DFT results

Calculations on PdSe (P6<sub>3</sub>/mmc) with MACE-MPA-0 (machine-learned potential) yield an enthalpy of formation of -0.26 eV/atom. Calculations on half-Heusler NiYSb (+1.6% (001) biaxial strain) with DFT (LDA) yield a cell volume per atom of 20.5 Å³ per atom. When unstrained NiYSb (F-43m) is measured, the volume is 20.96 Å³/atom (diffraction). With r²SCAN+D3(BJ), we obtain for Ti<sub>3</sub>Se<sub>2</sub>Te<sub>4</sub> (P-3m1) (remark: without LO-TO splitting) a top zone-centre optical mode of 295 cm-1. With DFT-r2SCAN, we obtain for GaCdCuS<sub>3</sub> (Cc) (P1 chemical order, 71% hetero-pairs) a cell volume per atom of 20.7 Å³ per atom. With DFT-HSE06, we obtain for Ru<sub>5</sub>W<sub>2</sub> (R-3m) (+1.2% (0001) biaxial strain) a cell volume per atom of 14.3 Å³ per atom. Calculations on CdGa4P4S (R3m) (+1.5% biaxial strain in the (10-10) plane) with DFT-r2SCAN yield a cell volume per atom of 21.5 Å³ per atom. With r²SCAN+D3(BJ), we obtain for S (P2<sub>1</sub>/c) (biaxially strained by -3.6% in the (100) plane, cell otherwise fixed) an average nearest-neighbor distance of 2.001 Å, a smallest first-neighbour distance of sulfur of 1.973 Å and a largest S–ligand distance in the first coordination shell of 2.188 Å. With rev-vdW-DF2, we obtain for ReVMo<sub>2</sub>Te<sub>8</sub> (Imm2) (-2% (010) biaxial strain) a calculated E<sub>g</sub>^dir of 0.815 eV. Calculations on TlK<sub>2</sub>PO<sub>4</sub> (Imm2) (biaxially strained by +1.5% in the (001) plane, cell otherwise fixed) with DFT-PBEsol (remark: doubtful) yield a reciprocal of the direction-averaged inverse hole effective mass of 1.378 m0. Calculations on Mg5Pd4Fe (P4/mmm) with r²SCAN+SOC yield a magnetic moment per atom of 0.28 Bohr magnetons per atom. With DFT-r2SCAN, we obtain for BiPt<sub>3</sub>Sb<sub>2</sub> (Cmcm) a near-Fermi-level density of states (DOS, window half-width ≈ 0.4 eV) of 0.437 states/eV per atom. Calculations on Pd<sub>2</sub>NiLa<sub>3</sub>Mg<sub>3</sub> (P-62m) (biaxially strained by +2% in the (10-10) plane, cell otherwise fixed) with DFT-HSE06 yield a near-Fermi-level density of states (DOS, window half-width ≈ 0.2 eV) of 0.630 states/eV per atom, a strain-induced change in total energy of 7.434 meV per atom and a half-trace of the in-plane stress tensor (compression negative) of 2.369 GPa. With DFT (LDA), we obtain for Hg<sub>3</sub>MgSe<sub>3</sub>Te (Pmm2) a near-Fermi-level density of states (DOS, window half-width ≈ 0.2 eV) of 0.424 states/eV per atom. Calculations on Lu3Zn4Si2 (P-62m) with DFT-r2SCAN yield a compression modulus of 96 GPa. Calculations on orthorhombic TiBaO<sub>3</sub> (+1.8% shear deformation between [001] and [010]) with DFT-HSE06 yield a calculated VBM–CBM gap of 3.79 eV. As measured, unstrained TiBaO3 (tetragonal, P4mm) has a band gap of 3.3 eV. Calculations on Al9Ga3N2 (P-3m1) with SevenNet-l3i5 (machine-learned potential) (remark: without LO-TO splitting) yield a top zone-centre optical mode of 892 cm-1. Calculations on Cu<sub>3</sub>ScP<sub>2</sub> (P-3m1) with r²SCAN-L yield an enthalpy of formation of -0.51 eV/atom. With DFT-PBEsol, we obtain for w-InN (+3.38% shear deformation between [1-100] and [11-20]) a calculated VBM–CBM gap of 0.00 eV. As measured, unstrained InN (wurtzite, P63mc) has a band gap of 0.7 eV (298 K, approximate). With DFT-PBEsol, we obtain for GeSn8C (Cm) a mean distance between the Sn site and its first-shell neighbors of 2.714 Å. With HLE17, we obtain for TaW<sub>2</sub>S<sub>2</sub>Se<sub>2</sub>Te<sub>2</sub> (P3m1) a near-Fermi-level density of states (DOS, window half-width ≈ 0.2 eV) of 0.564 states/eV per atom. With MACE-MPA-0 (machine-learned potential), we obtain for GaPtTi (P6<sub>3</sub>/mmc) an enthalpy of formation of -0.84 eV/atom. Calculations on La4Ni6Au2SiGe7 (I-42m) with SevenNet-0 (machine-learned potential) (remark: without LO-TO splitting) yield a top zone-centre optical mode of 299 cm-1. With HSE06+BSE, we obtain for SrBF5 (Pmn21) an extinction coefficient k at 193 nm of 0.000. With MACE-MPA-0 (machine-learned potential), we obtain for Ga<sub>2</sub>Ti<sub>5</sub>C<sub>3</sub> (R-3m) an elastic stiffness c44 of 108.5 GPa, a ν<sub>VRH</sub> of 0.221, a polycrystalline P-wave velocity of 7.532 km/s, a shear sound speed (polycrystalline) of 4.510 km/s and a θ<sub>D</sub> from elastic constants of 632.0 K.